compound, space group, case, method, remark, result, experimental value
Ba-Mg-Ag compound Ba4MgAg2, P6_3/mmc, "neutral barium vacancy (V(Ba)) (6-fold site), 42-atom cell, from the pure elements", r2SCAN+D3(BJ)-ATM, -, ΔE_f 0.68 eV, -
TiNiSi-type MnCoGe, -, -, r²SCAN, -, density of states within about 0.4 eV of the Fermi energy 0.310 states/eV per atom; spin polarisation near the Fermi level 17.09 %; maximum site-projected spin moment 3.603 μB, "ordered moment = 3.54 μB (for Mn, 1.2 K, neutron powder diffraction)"
ScHfRuIr, Imm2, -, GGA-PBEsol, -, Debye temperature Θ_D from the average sound velocity 352.4 K, -
AlB4N5, I-4, -, GW (G0W0@r2SCAN), -, calculated width of the largest electronic gap close to E_F 5.575 eV; calculated electronic gap between occupied and empty levels 5.575 eV, -
Ba2MgSeO6, Fm-3m, "neutral oxygen vacancy (V(O)), 40-atom cell, from the pure elements", r²SCAN, -, ΔE_f 2.46 eV, -
Hf-Ni-Cu compound HfNi2Cu, I4/mmm, "(100) face, 5.6 Å film", HSE06, -, workfunction 4.00 eV, -
Bi2GeO5, Cmc21, -, r²SCAN, -, 50th-percentile optical transition energy 7.261 eV, -
RbAlSbH(11-20), R3m, 4.4 Å film, r2SCAN+SOC, -, electron affinity 1.86 eV, -
In7P2As4Sb, Cm, "Si substituting for In (site 7 of 7), 1 in 21", GGA-PBEsol, -, calculated electronic gap between occupied and empty levels 0.000 eV, -
KGaPH, P3m1, -, r2SCAN+D3(BJ)-ATM, -, E_f -0.51 eV atom⁻¹, -
Li2SrSe2 (lithium strontium selenide), P-3m1, "(11-20) face, 6.4 Å film", SG4, -, IP 4.59 eV, -
ordered Mg0.125Zn0.875O, C2, "neutral oxygen vacancy (V(O)) (site 2 of 4), 32-atom cell, from the pure elements", r²SCAN, -, ΔE_f 4.10 eV, -
Pt8Ni, I4/mmm, -, HSE06, -, net magnetic moment μ 0.48 Bohr magnetons per atom, -
Ag4SnSb, P4/mmm, -, PET-OMat-S (machine-learned potential), -, E_f 0.04 eV atom⁻¹, -
LaYAgCu, F-43m, -, MS-PBEl, -, density of states within about 0.2 eV of the Fermi energy 0.706 states/eV per atom; average band velocity magnitude at E_F 4.189 10⁵ m/s, -
Mg-Au-Ag compound Mg3Au2Ag2, R-3m, "(10-11) face, 11.7 Å film", LDA, doubtful: it includes the strain energy of another functional's geometry, surface energy 1.26 J/m^2, -